With r²SCAN, we obtain for orthorhombic Pd2NbTi (#47) a magnetization M of 0.00 Bohr magnetons per atom.
With r²SCAN, we obtain for rhombohedral OsSr3NaO6 (#167) a magnetization M of 0.00 Bohr magnetons per atom.
When Fe2CoSi (F-43m) is measured, the saturation moment per atom is 1.3 μB (polycrystal, 1.8 K, SQUID magnetometry). Calculations on Fe2CoSi (P4mm) with r²SCAN yield a magnetization M of 0.00 Bohr magnetons per atom.
Calculations on orthorhombic AlPd5Fe2 (#55) with r²SCAN yield a magnetization M of 0.00 Bohr magnetons per atom.
Calculations on VS (P-6m2) with r²SCAN yield a magnetization M of 0.00 Bohr magnetons per atom.
With r²SCAN, we obtain for orthorhombic MnCuK2S4 (#70) a magnetization M of 0.25 Bohr magnetons per atom.
Calculations on ZrTi3Fe2 (P4/mmm) with r²SCAN yield a magnetization M of 0.07 Bohr magnetons per atom.
With r²SCAN, we obtain for tetragonal AlCuFe (#129) a magnetization M of 0.77 Bohr magnetons per atom.